Simulation summary

orthorhombic LaGaO3 in Pnma, +1.5% biaxial strain in the (001) plane, other dimensions held / r²SCAN / lowest optical phonon at the zone centre (negative if imaginary) 74.10 cm⁻¹ / mean electronic relative permittivity 4.644 / long-wavelength refractive index (mean over directions) 2.155
LaCu2Ag3 in P6/mmm / SevenNet-l3i5 (machine-learned potential) (remark: without LO-TO splitting) / top optical phonon 199 cm⁻¹
Cd2OSe in P3m1, at 1 GPa / rev-vdW-DF2 / volume 22.1 Å³ per atom
MgCu3B in Pm-3m / LAK / volume 13.0 Å³ per atom
TaV2C in P6_3/mmc / WC (remark: doubtful: it includes the strain energy of another functional's geometry) / energy of formation -0.31 eV per atom
NbPt3 in Fmmm / HISS / density of states within about 0.4 eV of the Fermi level 0.329 states/eV per atom
TiRhAs in F-43m / PET-OMAD-S+D3(BJ) (machine-learned potential) / lowest optical phonon at the zone centre (negative if imaginary) 225.9 cm⁻¹
MoAlB4 in P6/mmm, under uniaxial strain of -2.4% in the [1-100] direction, other dimensions fixed / PET-OMat-S (machine-learned potential) / energy relative to the unstrained cell 9.743 meV/atom / uniaxial stress, positive in tension -15.83 GPa
BaPtAlSn2 in Imm2 / optB88-vdW / energy of formation -0.65 eV per atom
LaHfPt2Ge2 in P-3m1 / HSE06 / density of states within about 0.2 eV of the Fermi level 0.311 states/eV per atom / shear modulus (Hill average) 56.40 GPa / Young's modulus (Hill average) 147.8 GPa / elastic constant C11 258.2 GPa / elastic constant C12 114.3 GPa / elastic constant C13 77.69 GPa
In3Al2As3Sb2 in R3m, -1.5% biaxial strain in the (10-10) plane / PBEsol (remark: without LO-TO splitting) / top optical phonon 361 cm⁻¹
Cu7Ag in Fm-3m / MACE-MPA-0 (machine-learned potential) / shear modulus (Hill average) 44.97 GPa / Young's modulus (Hill average) 120.4 GPa / elastic constant C11 154.1 GPa / elastic constant C12 109.6 GPa / elastic constant C44 71.86 GPa / Poisson's ratio (Hill average) 0.339
Ba2SrCaO8 in Immm / SevenNet-0 (machine-learned potential) / highest zone-centre vibration of the computed cell 905.1 cm⁻¹
BaCaGa in I4mm / HSE06 / density of states within about 0.2 eV of the Fermi level 0.685 states/eV per atom / mean Fermi velocity 4.492 10⁵ m/s
Hf2Nb2CN2 in Imm2 / PBEsol / lowest optical phonon at the zone centre (negative if imaginary) 127.3 cm⁻¹ / electron-phonon coupling constant λ 0.368 / electrons' mean free path at 300 K 5.912 nm
Sb2Se2Te in R3m, +2.4% uniaxial strain along [1-100] / HSE06+D3(BJ) / volume 27.0 Å³ per atom [expt.: unstrained Sb2Se2Te (R3m): volume 28.79 Å³/atom (diffraction)]
BaRhO6I in P312, +4.5% shear strain between [11-20] and [0001] / PBEsol (remark: without LO-TO splitting) / top optical phonon 653 cm⁻¹
Mg2PbSe4 in I-42m / PBEsol / energy of formation -0.66 eV per atom
Ba2SrZn2 in P-3m1 / HSE06 (remark: without LO-TO splitting) / top optical phonon 113 cm⁻¹
WAg2Cu in P4/mmm / LAK (remark: doubtful) / mean Fermi velocity 4.296 10⁵ m/s
diiron arsenide in P4/nmm / N12 (remark: doubtful: it relaxed to a cell whose proportions differ from the given one's by over 8%) / density of states within about 0.4 eV of the Fermi level 1.057 states/eV per atom / spin polarisation near the Fermi level -56.14 % / largest spin moment on one atom 1.503 μB [expt.: ordered moment 1.28 μB (for Fe, neutron diffraction)]
CaCrMnP2 in I-4m2 / PBEsol / lattice constant a 3.824 Å / lattice constant c 10.06 Å / density 4.718 g/cm³ / mean distance to the nearest neighbour 2.419 Å / shortest distance from Ca to its first shell of neighbours 2.992 Å / longest distance from Ca to its first shell of neighbours 3.159 Å
Ag2Pd3Zn in P4/mmm / HISS+SOC / calculated band gap 0.00 eV
Al2LaPtGa in I4mm / PET-MAD-S 1.6 (machine-learned potential) / elastic constant C44 45.32 GPa / Poisson's ratio (Hill average) 0.291 / longitudinal speed of sound in a polycrystal 4.142 km/s / transverse speed of sound in a polycrystal 2.248 km/s / elastic Debye temperature 274.9 K
mercury(II) metavanadate in C2/m / PBEsol (remark: doubtful) / hole mass (harmonic mean over directions) 3.993 m_e
InGa4P3Sb2 in R3m, +1.5% biaxial strain in the (0001) plane / PET-OMAD-S+D3(BJ) (machine-learned potential) / lowest optical phonon at the zone centre (negative if imaginary) 32.52 cm⁻¹
ZrFeRhGa in F-43m / PBEsol / density of states within about 0.2 eV of the Fermi level 0.158 states/eV per atom / mean Fermi velocity 2.880 10⁵ m/s
Fr2MoCuI6 in Fm-3m, at 0.5 GPa / WC (remark: not the ground state) / largest spin moment on one atom 2.305 μB
Pd2AuIn3 in P-3m1 / HSE06 (remark: without LO-TO splitting) / top optical phonon 140 cm⁻¹
Al3BP3As in Pmm2, (001) in-plane biaxial strain of +0.5% / PET-OMat-S (machine-learned potential) / volume 19.0 Å³ per atom
In4LaY in F-43m / HSE03 / bulk modulus 61 GPa
Mg2Zn4S2TeSe3 in C2 / PBEsol / volume 23.3 Å³ per atom